| crystal | space group | system | method | average volume per atom [A^3/atom] | expt. |
|---|---|---|---|---|---|
| TiRu2Ge | Fm-3m | - | OFR2 | 13.7 | - |
| orthorhombic TaTiC$_{2}$ | Pmmn | - | SG4 | 10.4 | - |
| trigonal ordered Ga$_{0.75}$Al$_{0.25}$As$_{0.5}$Sb$_{0.5}$ | P3m1 | - | r2SCAN meta-GGA | 25.8 | - |
| hexagonal ordered Mg$_{0.5}$Zn$_{1.5}$Cu | P6/mmm | - | rev-vdW-DF2 | 15.1 | - |
| W2NbMo5 | C2/m | - | DFT (PBEsol) | 15.6 | - |
| rock-salt InN | Fm$\bar{3}$m | -0.8% biaxial strain in the (110) plane | rSCAN | 12.5 | unstrained InN (P63mc): volume = 15.39 Å³/atom (diffraction) |
| zinc-blende BeSe | F$\bar{4}$3m | - | DFT (PBEsol) | 16.9 | - |
| ScSbS3 | R3c | - | r2SCAN meta-GGA | 24.5 | - |
| Mg2SnSiN4 | I-42m | at 20 GPa | r2SCAN meta-GGA | 10.9 | - |
| rhombohedral SrCu | R$\bar{3}$m | -1% uniaxial strain along [0001] | SevenNet-l3i5 (machine-learned potential) | 31.2 | - |
| tetragonal BeZnGe$_{2}$Sb$_{4}$ | I$\bar{4}$ | - | SevenNet-l3i5 (machine-learned potential) | 27.0 | - |
| triclinic ordered Al$_{0.5}$Ga$_{1.5}$Se$_{3}$ | P1 | - | PBEsol+D3(BJ) | 23.4 | - |
| nine-layer rhombohedral BaRuO$_{3}$ | - | - | r2SCAN+SOC | 13.7 | volume = 13.78 Å³/atom (diffraction) |
| trigonal Al$_{6}$P$_{5}$As | P3m1 | at 0.5 GPa | BEEF-vdW | 21.2 | - |
| monoclinic SrTlGaP$_{2}$ | C2/m | - | r2SCAN50+SOC | 24.1 | - |
| rhombohedral SrMnF$_{6}$ | R$\bar{3}$m | - | DFT (PBEsol) | 12.3 | - |
| tetragonal Ag$_{3}$Au$_{2}$Zn | P4/mmm | - | r2SCAN meta-GGA | 17.0 | - |
| tetragonal ordered HfTaSe$_{0.75}$S$_{0.25}$ | I4mm | - | HSE06+D3(BJ) | 18.2 | - |
| trigonal BaLu$_{2}$Se$_{3}$ | P$\bar{3}$m1 | - | DFT (PBEsol) | 24.9 | - |
| triclinic Mg$_{4}$Pt$_{3}$AuAlGa | P1 | - | DFT (PBEsol) | 17.6 | - |
| tetragonal ordered AlSb$_{0.5}$As$_{0.5}$ | P4/mmm | - | OFR2 | 20.8 | - |
| Sc6CuAuIn4 | I4/mmm | -3% biaxial strain in the (001) plane | r2SCAN meta-GGA | 20.6 | - |
| BaH4O2BrCl | Cm | - | HSE06 hybrid DFT | 23.2 | - |
| LaPd4Au | Cmmm | - | PET-OMat-S (machine-learned potential) | 19.3 | - |